First-principles data

## orthorhombic Fe5AlSi4 (Immm, No. 71)
r2SCAN results
formation energy: -0.3 eV per atom

## ZrTaC2 (R-3m)
r2SCAN results
formation energy: -0.9 eV per atom

## tetragonal PrRuGe (P4/nmm, No. 129)
r2SCAN results
formation energy: -0.7 eV per atom

## cubic CaPd6Bi (Fm-3m, No. 225)
r2SCAN results
formation energy: -0.4 eV per atom

## ThGe(PO4)2 (P-1)
r2SCAN results
formation energy: -2.7 eV per atom

## SnCl2 (P4/nmm)
HSE06+D3 results
formation energy: -1.1 eV per atom
measured: SnCl2 (Pnma): formation enthalpy -325.1 kJ/mol, or -1.123 eV/atom (298 K, tabulated standard enthalpy of formation)

## Ca6InAsO2 (Fm-3m)
r2SCAN results
formation energy: -1.8 eV per atom

## tetragonal cesium hydrosulfide (I4/m, No. 87)
r²SCAN+rVV10 results
formation energy: -1.0 eV per atom
measured: CsHS (Pm-3m): formation enthalpy -263.2 kJ/mol